r²SCAN+U predicts that orthorhombic Cs2V2ClF5 [Amm2, No. 38] has a net magnetic moment of 0.00 μB/atom.

r²SCAN+rVV10 predicts that hexagonal LuPtSn [P-62m, No. 189] has a formation energy of -1.15 eV/atom.

r²SCAN+rVV10 predicts that orthorhombic Rb4N5(N3)I2 [Amm2, No. 38] has a volume of 24.0 Å³/atom.

HSE06 gives orthorhombic LiZnNiF6 [Cmm2, No. 35] a band gap by HSE06 of 1.66 eV.

r²SCAN predicts that UVN3 [Pnma] has a largest atomic moment of 1.08 μB, a magnetisation of 0.42 T, a size of the spin polarisation at Fermi level of 90 % and a lead of parallel spins over the best other order of 20 meV per magnetic atom.

r²SCAN gives orthorhombic EuTcH8 [Amm2, No. 38] a density of 4.79 g/cm³, an energy above competing phases of 83 meV/atom, a cohesive energy of 2.90 eV/atom and a states at Fermi level of 0.49 per eV per atom.

r²SCAN gives Co3Si [P63/mmc] a bulk modulus of 217 GPa.

r²SCAN predicts that PdZr2O5 [Cmmm] has a formation energy of -2.78 eV/atom.

r²SCAN predicts that LiGdS2 [R-3m] has a formation energy of -2.07 eV/atom.

r²SCAN gives hexagonal LaMg6Zn3 [P6/mmm, No. 191] (non-spin-polarized) a density of 3.66 g/cm³, a cohesive energy of 1.89 eV/atom and a states at Fermi level of 0.48 per eV per atom.

When Ba2CuF6 (Cmce) is measured, the volume is 15.09 Å³/atom (diffraction). r²SCAN predicts that orthorhombic Ba2CuF6 [Cmce, No. 64] has a volume of 15.2 Å³/atom.

r²SCAN+U gives AgVF7 [P21/m] a formation energy of -2.30 eV/atom.

r²SCAN predicts that rhombohedral TiVB4 [R-3m, No. 166] has a net magnetic moment of 0.00 μB/atom.

r²SCAN+U gives monoclinic LiCrO2 [C2/m, No. 12] a net magnetic moment of 0.00 μB/atom.

PBE gives Li2V5F12 [P2] a volume of 11.5 Å³/atom.

r²SCAN predicts that Cu2FeGeTe4 [I-42m] has a largest atomic moment of 3.27 μB, a magnetisation of 0.00 T, a size of the spin polarisation at Fermi level of 0.0 % and a lead of parallel spins over the best other order of -19 meV per magnetic atom.